Calculated properties

Q: What does HSE03 give for monoclinic HfO2 in P21/c?
A: The calculated lowest direct band-gap energy E_dir is 5.363 eV.
When it is measured, the smallest direct gap is 5.61 eV (monoclinic, powder, 300 K, diffuse reflectance).

Task: estimate the DFT (PBE) result for tantala in Cmmm.
Answer: calculated lowest direct band-gap energy E_dir 2.831 eV
When Ta2O5 (Amm2) is measured, the band gap is 4.0 eV (powder, diffuse reflectance).

Q: What does HSE06@PBE give for the (100) ordered Ga0.8Al0.2P surface in I-4 (17.4-Å-thick slab)?
A: The calculated lowest direct band-gap energy E_dir is 2.011 eV.

Q: What does rev-vdW-DF2 give for a 2D sheet of α-germanium monosulfide (3-layer-thick film)?
A: The calculated lowest direct band-gap energy E_dir is 1.324 eV.
Experiment gives bulk GeS (Pnma) a smallest direct gap of 1.6 eV (single crystal, room-temperature absorption).

Task: estimate the rev-vdW-DF2 result for a 2D sheet of brucite-type CdH2O2 (layer number N = 1).
Answer: calculated lowest direct band-gap energy E_dir 2.125 eV

Task: estimate the revTPSS result for the (010) lead telluride surface in P6_3/mmc (7.7-Å-thick slab).
Answer: calculated lowest direct band-gap energy E_dir 0.731 eV
Experiment gives bulk PbTe (rocksalt, Fm-3m) a smallest direct gap of 0.32 eV (300 K).

Task: estimate the DFT-LDA result for a 2D sheet of ordered W0.5Mo0.5SSe in Pm (layer number N = 1).
Answer: calculated lowest direct band-gap energy E_dir 1.496 eV
In the lab, W0.5Mo0.5SSe (alloy, P63/mmc) shows an optical gap of 1.74 eV (nanostructure, UV-Vis absorbance).

Q: What does DFT (PBEsol) give for the (100) surface of Pb4SSe2Te in C2/m (21.3 Å film)?
A: The calculated lowest direct band-gap energy E_dir is 0.611 eV.

Q: What does HSE06@PBE give for a 2D sheet of ordered InTe0.5Se0.5 in R3m (layer number N = 1)?
A: The calculated lowest direct band-gap energy E_dir is 1.747 eV.

Q: What does HSE06@PBE give for the (010) surface of SnSiO4 in Pc (5.3 Å film)?
A: The calculated lowest direct band-gap energy E_dir is 4.654 eV.

Q: What does revPBE+D3(BJ) give for a 2D sheet of ordered GaTe0.5Se0.5 in R3m (2-layer-thick film)?
A: The calculated lowest direct band-gap energy E_dir is 0.979 eV.
In experiments on GaTe0.5Se0.5 (alloy, monoclinic, C2/m), the band gap is 1.8 eV (nanostructure, photoluminescence).

Q: What does PBE+D4 give for the (100) surface of β-Ga2O3 in C2/m (18.2 Å film)?
A: The calculated lowest direct band-gap energy E_dir is 1.988 eV.
When bulk Ga2O3 (β, C2/m) is measured, the smallest direct gap is 4.9 eV (ARPES).